DFT results

compound  symmetry  case  method  remark  result  expt.
Al8P7Sb  Cm  -  PBE  -  harmonic average of the effective mass of holes over crystal directions 0.319 mₑ  -
gamma-Sn3N4  -  neutral missing tin atom (v_Sn) (6-fold site), Sn-rich environment, 28 atoms per supercell  WC  doubtful: it includes the strain energy of another functional's geometry  formation energy E_f 7.59 eV  -
GaAs  P63/mmc  (11-20) surface, 7.5 Å film  PBE  -  vacuum work function 5.28 eV  GaAs (zincblende, F-43m): work function 4.7 eV (300 K)
Zr8S12TeSe3  -  two-dimensional crystal  PBEsol  -  E_vac − E_CBM 5.31 eV  -
W5Mo2 intermetallic  Fmmm  -  r2SCAN  -  enthalpy of formation 0.01 eV atom⁻¹  -
hafnium molybdenum nitride (HfMoN2)  P-6m2  -  LDA  -  average DOS within approximately ±0.4 eV of the Fermi level 0.291 states/eV per atom  -
titanium silicide (TiSi)  Cmmm  (010) surface, 6.3-Å-thick slab  PBE  -  nearest-neighbor distance averaged over all atoms 2.635 Å; slab thickness between the outermost nuclei 4.187 Å; separation of the closest pair of atoms 2.634 Å  -
InAl2BP4  P3m1  neutral Al vacancy (site 2 of 2), 32-atom cell, from the pure elements  PBE  -  formation energy E_f 3.65 eV  -
In2PSb  P3m1  (11-20) surface, 4.4-Å-thick slab  PBEsol  -  E_vac − E_CBM 3.69 eV  -
Zn4S3Se  Pmm2  selenium-site bismuth (Bi_Se), on 1 of 4 sublattice sites  mBJ  -  net magnetic moment of the simulation cell (spin only) 1 μ_B; largest local spin magnetic moment μ_spin 0.477 μ_B  -
cadmium mercury telluride (Cd3HgTe4)  P-43m  -  PBEsol+D3(BJ)  -  cell volume per atom 32.8 Å^3/atom  -
Cu4MnCdSn2S8  Amm2  -  r2SCAN+rVV10  -  enthalpy of formation -0.62 eV atom⁻¹  -
Co  -  (111) film, about 10 Å thick, with Pt for the outermost Co  revPBE  -  N(E_F) 0.830 states/eV per atom; degree of spin polarisation around E_F -63.08 %; largest local spin magnetic moment μ_spin 1.813 μ_B  -
Nb2SeS3Br4  Cm  sheet, 2 layers  r2SCAN+rVV10  -  computed direct gap E_g,dir 1.551 eV  -
ZrGeSb  P4/nmm  neutral zirconium interstitial (Zr_i), calculated in a cell of 24 atoms  PW91  -  average DOS within approximately ±0.4 eV of the Fermi level 0.308 states/eV per atom  -
rock-salt HfC  -  (001) surface, 9.3-Å-thick slab  rVV10  -  average DOS within approximately ±0.2 eV of the Fermi level 0.149 states/eV per atom  -
α-Sn  Fd-3m  (111) surface, 11.5 Å layer with hydrogen surface passivation  PBE  -  vacuum work function 4.64 eV  -
WAl5 intermetallic  P6322  (10-10) surface, 12.8-Å-thick slab  EAM (force field)  -  γ_surf 1.40 J/m^2  -
CsCNS  Pnma  carbon-site boron (B_C), on 1 of 8 sublattice sites  HSE06  -  computed widest band gap in the vicinity of the Fermi level 3.725 eV; computed energy gap between occupied and unoccupied states 1.681 eV; net magnetic moment of the simulation cell (spin only) 1 μ_B; largest local spin magnetic moment μ_spin 0.449 μ_B  -
strontium vanadium oxide (Sr2VO4)  -  (001)-oriented film, thickness ≈ 13 Å  HSE06  doubtful: this k-mesh is coarse for a metal  vacuum work function 2.24 eV  -
thallium oxide (Tl2O)  -  oxygen-site nitrogen (N_O) in a sheet, on 1 of 12 sublattice sites  PBEsol  -  ionization potential 4.65 eV  -
beta-cristobalite SiO2  I-42d  (110) surface, 7.1-Å-thick slab  PBE  -  γ_surf 1.90 J/m^2  SiO2 (phase not stated): mean surface energy 0.307 J/m² (silica)
platinum nickel silicide (PtNiSi2)  Pmn21  (100) surface, 7.0-Å-thick slab  PBE  -  nearest-neighbor distance averaged over all atoms 2.321 Å; slab thickness between the outermost nuclei 5.221 Å; separation of the closest pair of atoms 2.244 Å  -
hafnium oxide (HfO2)  Pca21  -  SevenNet-l3i5+D3(BJ) (machine-learned potential)  -  cell volume per atom 11.1 Å^3/atom  HfO2 (P21/c): volume 11.53 Å³/atom (diffraction)
MoO3-II  -  two-dimensional crystal, 3-layer-thick film  r2SCAN+rVV10  -  effective mass of electrons 0.68 mₑ  -
Ru  -  (0001)-oriented film, thickness of about 11 Å, with substitution of the outermost Ru by Ir  PBE  -  average DOS within approximately ±0.2 eV of the Fermi level 1.105 states/eV per atom  -
SnHgSeTe  Pm  mercury-site indium (In_Hg) (next to 1 Se and 5 Te), 1-in-8 doping, with -1.6% equibiaxial strain parallel to (100), a {100} plane of the underlying tetragonal lattice  r2SCAN  doubtful: it includes the strain energy of another functional's geometry  substitutional energy -0.83 eV  -
Si3H  -  two-dimensional crystal, F substitution at the outermost H sites  HSE06@PBE  -  computed direct gap E_g,dir 1.751 eV  -
zinc-blende CdSe  F-43m  (110) surface, 11.0 Å film  HSE06@PBE  -  E_vac − E_CBM 4.33 eV  CdSe (P63mc): electron affinity 4.95 eV (approximate value)
zirconium titanium silicide (ZrTiSi2)  -  (100)-oriented film, about 8 Å thick, orientation given in the ordered crystal's axes, with vanadium in place of the outermost titanium  HSE06  -  computed bandgap energy 0.00 eV  -
rock-salt ScN  Fm-3m  (001) surface, 11.3 Å film  PBE  -  ionization potential 3.55 eV  -
TiCu2Al intermetallic  P4mm  (110) surface, 10.3-Å-thick slab  PBE  -  γ_surf 1.51 J/m^2  -